First-principles data

Compound  Space group  System  Theory  Remark  Result  observed
Co3FeMnNi3  P-4m2, #115  -  MEAM (force field)  -  arithmetic mean of the Voigt and Reuss shear moduli 76.84 GPa; VRH-averaged elastic modulus E 203.7 GPa; c11 264.8 GPa; c12 168.3 GPa; c13 154.8 GPa; c33 266.6 GPa  -
Au5Bi  R32, #155  -  PW91  -  formation energy from the elements 0.08 eV/atom  -
In2Ga2SeTe3  Fmm2  -1.5% biaxial strain in the (001) plane  PET-OMAD-S+D3(BJ) (machine-learned potential)  -  atomic volume 25.1 Å³/atom  -
Zr2Te3  R-3  +1% uniaxial strain along [0001]  MACE-MPA-0 (machine-learned potential)  -  atomic volume 28.8 Å³/atom  -
Al4C2Ge  R3m  -  PET-MAD-S 1.6 (machine-learned potential)  -  lowest optical phonon frequency at Γ (imaginary shown as negative) 67.27 cm-1  -
N4NbTa2Ti  P2/m, #10  under 1.5 GPa pressure  DFT (r2SCAN)  -  unit-cell edge length a 5.323 Å; lattice parameter b 3.080 Å; c lattice constant 5.370 Å; ρ_calc 11.16 g/cm^3; mean NN distance 2.166 Å; minimum first-shell distance around Ta 2.152 Å  -
Mn2Fe2Ta2O9  P-3c1  -  PBE+U  -  atomic volume 11.9 Å³/atom  -
K2TaNbS6  P4/mmm  -  r2SCAN+rVV10  doubtful  density of states within about 0.2 eV of the Fermi energy 0.286 states/eV per atom  -
NbZr3O8  P-4m2  -2% biaxial strain in the (001) plane  PET-OMAD-S (machine-learned potential)  -  elastic strain energy 16.05 meV/atom; mean in-plane stress σ∥ (positive = tensile) -11.83 GPa  -
GaAl2As3  P3m1  +1.2% biaxial strain in the (0001) plane  GFN1-xTB (tight binding)  -  lowest optical phonon frequency at Γ (imaginary shown as negative) 44.43 cm-1  -
AgMn3Ni4O12  R-3, #148  -  PBE+U  -  formation energy from the elements -1.25 eV/atom  -
Ga2In2Se3Te  P3m1, #156  -  PBE+D3(BJ)  doubtful: the gap is so narrow that the bands may be inverted  conduction-band effective mass 0.06 m_0  -
Zn2CrFeO5  P63/mmc  -  PBE+U  -  largest local magnetic moment (spin contribution) 4.320 μB  -
Bi2Br9Cs3 perovskite  -  uniaxially strained by +1.5% along [1-100]  HSE06@PBE  -  calculated energy band gap 3.10 eV  unstrained Bi2Br9Cs3 (P-3m1): optical gap = 2.84 eV (spectroscopic ellipsometry)
Si5Sn  P3m1, #156  -  DFT (PBEsol)  -  atomic volume 22.2 Å³/atom  -
AlGaIn2N4  Pc, #7  (001) biaxial strain, ε = +1.6%  GFN1-xTB (tight binding)  -  elastic strain energy 3.916 meV/atom; mean in-plane stress σ∥ (positive = tensile) 2.611 GPa  -